trigonal C2SbTa (space group P3m1) by r2SCAN+rVV10 (remark: doubtful: it includes the strain energy of another functional's geometry) → formation energy 0.52 eV/atom
Ge3SiO8 (space group R-3), +1.6% uniaxial strain along [1-100], other dimensions held by PBE+D3 → hole mass (harmonic mean over directions) 0.729 m_e
berlinite-type GaO4P by HSE06@PBE → calculated band gap 6.31 eV [measured: band gap 7.1 eV]
rhombohedral BiGeSbTe4 (space group R3m), -2% biaxial strain parallel to (0001) by PBE → calculated band gap 0.17 eV [measured: unstrained BiGeSbTe4 (trigonal, R-3m): band gap 0.2 eV]